r²SCAN+rVV10 run on L12 CoPt3 finished: average DOS within approximately ±0.2 eV of the Fermi level = 0.744 states/eV per atom, average Fermi velocity = 4.174 10⁵ m/s, spin polarization P close to the Fermi level = -15.36 %, largest local magnetic moment (spin contribution) = 2.246 μ_B [lab value: ordered moment = 1.64 μB (for Co, polarized neutron diffraction)]
r²SCAN+D3(BJ) run on SnGe (F-43m), at 1 GPa finished: average DOS within approximately ±0.2 eV of the Fermi level = 0.011 states/eV per atom
DFT (r2SCAN) run on Zr2Nb2CO3 (Cmmm), at the lattice parameters of Zr2Nb2CN3 finished: average DOS within approximately ±0.2 eV of the Fermi level = 0.437 states/eV per atom
rev-vdW-DF2 run on 1T-HfTe2, at a pressure of 1.5 GPa finished: average DOS within approximately ±0.2 eV of the Fermi level = 0.236 states/eV per atom, average Fermi velocity = 4.272 10⁵ m/s
hybrid DFT (HSE06) run on Y2IrGa3 (Cm) finished: average DOS within approximately ±0.2 eV of the Fermi level = 0.454 states/eV per atom
hybrid DFT (HSE06) run on AgCuZn2 (P63/mmc) finished: average DOS within approximately ±0.2 eV of the Fermi level = 0.296 states/eV per atom
DFT (PBEsol) run on Mg6ZnGa (Pm-3) finished: average DOS within approximately ±0.2 eV of the Fermi level = 0.312 states/eV per atom
hybrid DFT (HSE06) run on ZrMo3C2N2 (Pmmm), at the lattice parameters of ZrNb3C2N2 finished: average DOS within approximately ±0.2 eV of the Fermi level = 0.529 states/eV per atom